Simulation summary

Q: What does PBEsol give for Co (Fm-3m) (+1.2% biaxial strain in the (001) plane)?
A: The cell volume per atom is 10.5 A^3/atom.
Experiment gives unstrained Co (Fm-3m) a volume of 11.17 Å³/atom (diffraction).

Q: What does PET-OMAD-S (machine-learned potential) give for In2PSb (#156)?
A: The cell volume per atom is 29.7 A^3/atom.

Task: estimate the PBEsol result for NbHfCN (#123) (remark: without LO-TO splitting).
Answer: highest optical phonon frequency at Γ 600 1/cm

Task: estimate the PBEsol result for RuNi (P4/mmm) (remark: without LO-TO splitting).
Answer: highest optical phonon frequency at Γ 242 1/cm

Task: estimate the LDA result for AlB5As6 (#38) (pressure: 0.5 GPa) (remark: doubtful).
Answer: near-Fermi-level density of states (DOS, window half-width ≈ 0.4 eV) 0.080 states/eV per atom

Q: What does SevenNet-0 (machine-learned potential) give for the thallium gold sulfide TlAuS2 (#194)?
A: The cell volume per atom is 23.0 A^3/atom.

Task: estimate the r2SCAN result for the vanadium tantalum niobium nitride VTaNb2N4 (#156) (14% unlike-species pairs, P3m1 ordering).
Answer: cell volume per atom 10.3 A^3/atom

Q: What does r2SCAN give for Zn5C2Te (#189) (remark: without LO-TO splitting)?
A: The highest optical phonon frequency at Γ is 811 1/cm.

Q: What does PBEsol give for Sn2Si4C5Ge (Cm)?
A: The B0 is 153 GPa.

Q: What does r2SCAN give for GaInAsSb (#156) ((0001) biaxial strain, ε = -3.6%)?
A: The near-Fermi-level density of states (DOS, window half-width ≈ 0.2 eV) is 0.116 states/eV per atom.

Q: What does PBE give for MnFePtNi9 intermetallic (#156)?
A: The cell volume per atom is 11.6 A^3/atom.

Task: estimate the MACE-MPA-0 (machine-learned potential) result for Ni3CoGeSi3 (#6).
Answer: lowest zone-centre optic mode frequency (negative when imaginary) 133.4 1/cm

Q: What does MACE-MPA-0 (machine-learned potential) give for the molybdenum palladium germanide MoPdGe (#189) (remark: doubtful: it relaxed to a cell whose proportions differ from the given one's by over 8%)?
A: The lowest zone-centre optic mode frequency (negative when imaginary) is 63.34 1/cm.

Q: What does PBE+D3(BJ) give for SbTaCl8 (P2/m) (remark: doubtful)?
A: The electron effective mass m* is 0.65 m₀.

Task: estimate the MACE-MPA-0+D3(BJ) (machine-learned potential) result for the lanthanum lutetium aluminum oxide La2LuAlO6 (#12) (ε_[001] = +1.6%, uniaxial).
Answer: cell volume per atom 12.6 A^3/atom

Q: What does PBEsol give for the barium lanthanum tantalum oxide Ba2LaTaO6 (#123)?
A: The cell volume per atom is 16.4 A^3/atom.

Task: estimate the PBE result for the yttrium indium nitride YIn3N4 (#12).
Answer: cell volume per atom 13.5 A^3/atom

Task: estimate the PBEsol result for GeTi3O8 (#149) (ε = -4.5% along [0001], all other strain components zero) (remark: without LO-TO splitting).
Answer: highest optical phonon frequency at Γ 1057 1/cm

Q: What does PBE give for NbW2Mo intermetallic (#47) ((001) biaxial strain, ε = -0.5%) (remark: doubtful)?
A: The strain energy is 1.042 meV/atom.

Task: estimate the SevenNet-0 (machine-learned potential) result for Ga2O3 (gallium oxide) (#148) (ε_[0001] = +1.2%, uniaxial).
Answer: cell volume per atom 10.6 A^3/atom
Experiment gives unstrained Ga2O3 (C2/m) a volume of 10.44 Å³/atom (273 K, diffraction).

Task: estimate the PET-OMAD-S (machine-learned potential) result for cubic perovskite NbSrO3 (#221) (ε = -1.5% along [110], all other strain components zero).
Answer: strain energy 2.566 meV/atom and σ (uniaxial, tension positive) -4.293 GPa

Task: estimate the PBE result for the zirconium titanium nitride Zr2TiN3 (#12) (ε_[010] = -0.8%, uniaxial).
Answer: cell volume per atom 11.3 A^3/atom

Q: What does LDA give for 2H-SiC (P63mc) (started as wurtzite)?
A: The calculated Eg is 2.16 eV.
As measured, it has a band gap of 3.3 eV (2H, 298 K, indirect, approximate).

Q: What does GFN1-xTB (tight binding) give for zinc-blende aluminum phosphide (#216) ((001) biaxial strain, ε = +1.6%) (remark: without LO-TO splitting)?
A: The highest optical phonon frequency at Γ is 359 1/cm.
Measurements on unstrained AlP (zincblende, F-43m) find a zone-centre TO phonon of 440 cm⁻¹.

Task: estimate the PBEsol result for GeSi2 (#12) ((001) biaxial strain, ε = +3%).
Answer: longest Ge–neighbour distance in the first coordination sphere 2.513 Å and (001) out-of-plane strain -1.851 %

Task: estimate the MS2 result for bcc silver.
Answer: cell volume per atom 16.9 A^3/atom
As measured, Ag (Fm-3m) has a volume of 16.87 Å³/atom (diffraction).

Q: What does r2SCAN give for the scandium aluminum nitride Sc5AlN6 (#12)?
A: The formation energy per atom is -2.03 eV/atom.

Q: What does PET-MAD-S 1.6 (machine-learned potential) give for GeSiN2O (Cm) (-0.75% biaxial strain in the (100) plane)?
A: The cell volume per atom is 12.7 A^3/atom.

Task: estimate the HSE06@PBE result for the gallium aluminum phosphide Ga2AlP3 (#9) (ε = +2.25% along [001], all other strain components zero).
Answer: calculated Eg 2.23 eV

Q: What does r2SCAN give for the magnesium zinc oxide Mg3Zn5O8 (#156) (12% unlike-species pairs, P3m1 ordering) (remark: doubtful: it includes the strain energy of another functional's geometry)?
A: The formation energy per atom is -2.13 eV/atom.

Task: estimate the LDA result for the hafnium niobium selenide Hf3NbSe8 (#12).
Answer: formation energy per atom -1.06 eV/atom

Q: What does PBE give for an atomically thin sheet of CrCl3 (chromium(III) chloride)?
A: The E_vac − E_CBM is 4.81 eV.